{"compound": "ZnSnPAs", "space_group": "I212121", "system": "+1.5% uniaxial strain along [001]", "method": "SevenNet-l3i5 (machine-learned potential)", "energy relative to the unstrained structure [meV atom⁻¹]": 0.866, "tension-positive uniaxial stress [GPa]": 0.767}
{"compound": "Cs2HgS2", "space_group": "Pbam", "system": "-2.4% biaxial strain in the (010) plane", "method": "PBEsol", "calculated bandgap energy [eV]": 2.18}
{"compound": "Pt2NiCu9", "space_group": "P4/mmm", "method": "EAM (force field)", "mean atomic volume [Å³/atom]": 11.7}
{"compound": "ZrS2", "space_group": "Pca21", "system": "+0.75% uniaxial strain along [100]", "method": "HSE06@PBE", "calculated bandgap energy [eV]": 1.85, "observed": "unstrained ZrS2 (P-3m1): band gap 1.7 eV"}
{"compound": "CdZnHf2O6", "space_group": "R3", "method": "WC", "remark": "doubtful", "hole effective mass (harmonic mean over directions) [m_e]": 1.402}
{"compound": "PbCdSe2", "space_group": "P-6m2", "method": "r²SCAN+rVV10", "mean atomic volume [Å³/atom]": 34.6}
{"compound": "Na2SrV4", "space_group": "Ima2", "method": "PBE", "mean atomic volume [Å³/atom]": 26.3}
{"compound": "Ag2NiSn", "space_group": "Pmn21", "system": "-1.6% biaxial strain in the (010) plane", "method": "PBEsol", "density of states within about 0.2 eV of the Fermi energy [states/eV per atom]": 0.468, "energy relative to the unstrained structure [meV atom⁻¹]": 3.012, "mean in-plane stress σ_∥ (positive = tensile) [GPa]": -1.847}
{"compound": "cubic perovskite magnesium metastannate", "method": "LAK", "bulk modulus [GPa]": 174}
{"compound": "In4Se3S", "space_group": "P3m1", "method": "r²SCAN+D4", "ΔH_f [eV atom⁻¹]": -0.69}
{"compound": "NiTeSe", "space_group": "P3m1", "method": "PBEsol", "density of states within about 0.2 eV of the Fermi energy [states/eV per atom]": 0.485, "average electron speed at the Fermi level [10⁵ m/s]": 5.537}
{"compound": "Mg2CeLa", "space_group": "Fm-3m", "system": "+1% biaxial strain in the (001) plane, other dimensions held", "method": "PET-OMat-S (machine-learned potential)", "energy relative to the unstrained structure [meV atom⁻¹]": 1.056, "mean in-plane stress σ_∥ (positive = tensile) [GPa]": 0.552}
{"compound": "SnHg2Se2Te", "space_group": "P3m1", "method": "rev-vdW-DF2", "mean atomic volume [Å³/atom]": 26.2}
{"compound": "Cu3In2AlO6", "space_group": "C2/m", "system": "+1% uniaxial strain along [100]", "method": "optB88-vdW", "conduction-band effective mass [m_e]": 0.43}
{"compound": "In7P4As3", "space_group": "Cm", "method": "PBE+D3(BJ)", "remark": "doubtful: it includes the strain energy of another functional's geometry", "ΔH_f [eV atom⁻¹]": -0.18}
{"compound": "CuGaSSe", "space_group": "Pmm2", "method": "PBEsol", "Θ_D (elastic) [K]": 312.2}
{"compound": "NaSbSeTe", "system": "sheet, +1.2% uniaxial strain along a shortest lattice vector", "method": "r²SCAN+D3(BJ)", "calculated bandgap energy [eV]": 0.37}
{"compound": "Ta5WN3", "space_group": "Cm", "system": "-1% biaxial strain in the (100) plane", "method": "PET-OMAD-S (machine-learned potential)", "energy relative to the unstrained structure [meV atom⁻¹]": 3.561, "mean in-plane stress σ_∥ (positive = tensile) [GPa]": -4.417}
{"compound": "cubic barium zirconium oxide", "space_group": "Pm-3m", "system": "started as Pm-3m", "method": "GW (G₀W₀@PBE)", "calculated bandgap energy [eV]": 4.59, "observed": "band gap 5.3 eV (cubic perovskite)"}
{"compound": "Ir4GeSi3", "space_group": "R3", "method": "LDA", "remark": "doubtful", "density of states within about 0.2 eV of the Fermi energy [states/eV per atom]": 0.096}
{"compound": "T-lanthanum copper oxide", "space_group": "I4/mmm", "method": "PBE", "mean atomic volume [Å³/atom]": 13.7, "observed": "La2CuO4 (Cmce): volume 13.58 Å³/atom (diffraction)"}
{"compound": "ZrW3Si8", "space_group": "Amm2", "method": "PBE", "density of states within about 0.4 eV of the Fermi energy [states/eV per atom]": 0.444}
{"compound": "plumbous bromide", "space_group": "Cmce", "system": "+1% biaxial strain in the (001) plane", "method": "HSE06", "calculated minimum direct band gap [eV]": 3.463, "observed": "unstrained PbBr2 (Pnma): optical gap 3.97 eV (8 K, polarized reflectance)"}
{"compound": "RuFe5Pt2", "space_group": "Cmmm", "system": "+2.25% shear strain between [100] and [010]", "method": "LDA", "net magnetic moment μ [μB per atom]": 1.57}
{"compound": "In4P2AsSb", "space_group": "Pmm2", "system": "+0.75% uniaxial strain along [010]", "method": "PBE+D4", "mean atomic volume [Å³/atom]": 28.9}
{"compound": "ZrTiN2", "space_group": "P3m1", "system": "-0.5% biaxial strain in the (0001) plane", "method": "LDA", "unit cell dimension a [Å]": 3.071, "unit cell dimension c [Å]": 15.15, "theoretical density [g/cm³]": 6.725, "average nearest-neighbor distance [Å]": 2.159, "min. Zr–1NN distance [Å]": 2.231, "distance from zirconium to the furthest atom in its first coordination sphere [Å]": 2.235}
{"compound": "TiPt3Si4", "space_group": "Pm", "system": "+3% biaxial strain in the (001) plane, other dimensions held", "method": "PBE", "calculated bandgap energy [eV]": 0.00}
{"compound": "Mn2Se3", "space_group": "R-3", "method": "HSE06", "maximum site-projected spin moment [Bohr magnetons]": 3.797}
{"compound": "ScInO3", "space_group": "Pm-3m", "method": "revPBE", "isotropic Poisson ratio (VRH)": 0.345, "polycrystalline longitudinal elastic wave velocity v_l [km/s]": 5.852, "polycrystalline transverse sound velocity [km/s]": 2.846, "Θ_D (elastic) [K]": 398.2}
{"compound": "Rb2O6IBr", "space_group": "R3m", "system": "+1.5% biaxial strain in the (10-10) plane, other dimensions held", "method": "r²SCAN", "average nearest-neighbor distance [Å]": 2.006, "min. I–1NN distance [Å]": 1.809, "distance from iodine to the furthest atom in its first coordination sphere [Å]": 1.809}
{"compound": "AlGa3P4", "space_group": "Cm", "method": "LDA", "ΔH_f [eV atom⁻¹]": -0.45}
{"compound": "In5Ga3N8", "space_group": "P-4", "system": "-0.5% biaxial strain in the (001) plane", "method": "PET-OMAD-S (machine-learned potential)", "energy relative to the unstrained structure [meV atom⁻¹]": 0.366, "mean in-plane stress σ_∥ (positive = tensile) [GPa]": -0.851}